{"formula": "Rh₄In₃Li₂NaF₂₄", "sg": "No. 148", "xc": "HSE06 hybrid DFT", "theoretical VBM–CBM gap [eV]": 3.51}
{"formula": "IrAsTe", "sg": "No. 198", "xc": "HSE06 hybrid DFT", "theoretical smallest direct band-gap energy Eg,dir [eV]": 2.00, "theoretical energy gap including spin-orbit interaction [eV]": 1.40}
{"formula": "Zn₃Ni", "sg": "No. 139", "case": "(111) surface plane, spin polarization neglected", "xc": "r2SCAN meta-GGA", "work function φ [eV]": 4.54}
{"formula": "WMo2Si", "sg": "P42/mmc", "xc": "RPBE", "remark": "−1.79 eV and −1.36 eV on other faces", "N adsorption energy (RPBE) [eV]": -1.67}
{"formula": "TiV2MoO10", "sg": "Pmn21", "xc": "r²SCAN+U", "net magnetic moment μ [μB per atom]": 0.00}
{"formula": "In₂CdGeN₄", "sg": "No. 121", "xc": "a search for surface states (r²SCAN)", "remark": "may differ on a face or cut of like energy", "theoretical band gap narrowing due to unoccupied surface states [eV]": 0.00, "theoretical extent of occupied surface states into the band gap [eV]": 0.16, "theoretical combined extension of occupied and unoccupied surface states into the gap [eV]": 0.16}
{"formula": "TlAgTe2", "sg": "P4/nmm", "measured": "TlAgTe2 (I-4m2): volume = 29.23 Å³/atom (diffraction)", "xc": "r²SCAN+rVV10", "cell volume per atom [A^3/atom]": 29.4}
{"formula": "Mg22Ti6O27", "sg": "R-3m", "xc": "r2SCAN meta-GGA", "net magnetic moment μ [μB per atom]": 0.00}